DFT results

compound  space group  system  functional  cell volume per atom [Å³/atom]  experiment
SrN6  Fddd  at 5 GPa  GGA-PBEsol  13  -
ordered ZnS0.5Se0.5  #115  biaxially strained by +0.8% in the (001) plane  r²SCAN  21  -
V3S2 (vanadium sulfide)  #139  at 1.5 GPa  r2SCAN+D3(BJ)  14  -
Zr2TaNbGe2 (zirconium tantalum niobium germanide)  #115  -  HISS+SOC  18  -
MoVS2Se2  #187  -  HSE06+D3(BJ)  18  -
ordered Mg0.25Cd0.75S  #215  -  PET-OMat-S (machine-learned potential)  25  -
Zn4SSeTe2  #160  -  HSE06  25  -
La-Au-Sn compound LaAuSn  #186  -  PET-OMat-S (machine-learned potential)  26  -
SrPt3P  P4mm  -  OFR2  18  -
KHI2  P63/mmc  -  PET-OMat-S+D3(BJ) (machine-learned potential)  44  -
Re2GaC (rhenium gallium carbide)  #160  -  optPBE-vdW  13  -
RbHCl2  #140  -  LDA  24  -
GaB2NSb2  P3m1  -  rSCAN  16  -
MnP-type nickel monosilicide  -  biaxially strained by +1.5% in the (001) plane  HSE06  12  unstrained NiSi (Pnma): volume = 12.15 Å³/atom (diffraction)
SrMg2P2O8  #148  -  MACE-MPA-0 (machine-learned potential)  12  -
Ru-Pt compound RuPt  #221  -  TM  15  -